Calculated properties

Calculations on calcium germanide (CaGe₂) (space group P-3m1) with r2SCAN+D3(BJ) yield an atomic volume of 22.7 Å³/atom.
With PET-OMAD-S (machine-learned potential), we obtain for face-centered cubic Ti (biaxially strained by +0.8% in the (111) plane) an atomic volume of 16.8 Å³/atom. Experiment gives unstrained Ti (P63/mmc) a volume of 17.64 Å³/atom (diffraction).
Calculations on strontium magnesium antimonide (SrMg₂Sb₂) (space group P-3m1) with PBE yield an atomic volume of 30.7 Å³/atom. Experimentally, it has a volume of 29.96 Å³/atom (diffraction).
With r2SCAN, we obtain for cubic AlP (biaxially strained by -1.2% in the (001) plane) an atomic volume of 20.2 Å³/atom.
With PBE, we obtain for Cs2TiCl6 (space group Fm-3m) (+1.6% biaxial strain in the (001) plane) an atomic volume of 34.0 Å³/atom. Measurements on unstrained Cs2TiCl6 (Fm-3m) find a volume of 29.64 Å³/atom (diffraction).
With PET-OMAD-S (machine-learned potential), we obtain for marcasite-type RuP2 (space group Pnnm) an atomic volume of 14.3 Å³/atom. In experiments on RuP2 (Pnnm), the volume is 14.42 Å³/atom (diffraction).
With PBEsol, we obtain for BN (space group F-43m) (P = 2 GPa) an atomic volume of 5.8 Å³/atom. Experimentally, BN (F-43m) at ambient pressure has a volume of 5.91 Å³/atom (diffraction).
Calculations on Rb2Na (space group P-3m1) with MACE-MPA-0 (machine-learned potential) yield an atomic volume of 70.9 Å³/atom.
With SevenNet-l3i5 (machine-learned potential), we obtain for titanium tungsten aluminum carbide (TiW₃Al₂C₂) (space group P3m1) an atomic volume of 13.5 Å³/atom.
Calculations on CsCl-type LiAg (space group Pm-3m) with PBE+D3(BJ) yield an atomic volume of 14.6 Å³/atom. Experimentally, LiAg (Pm-3m) has a volume of 15.90 Å³/atom (diffraction).
With PET-OMAD-S (machine-learned potential), we obtain for sodium telluride (Na₂Te) (space group Fm-3m) an atomic volume of 31.8 Å³/atom. When it is measured, the volume is 32.60 Å³/atom (diffraction).
With vdW-DF-cx, we obtain for Li₂RhAl intermetallic (space group F-43m) an atomic volume of 13.6 Å³/atom. As measured, it has a volume of 13.57 Å³/atom (diffraction).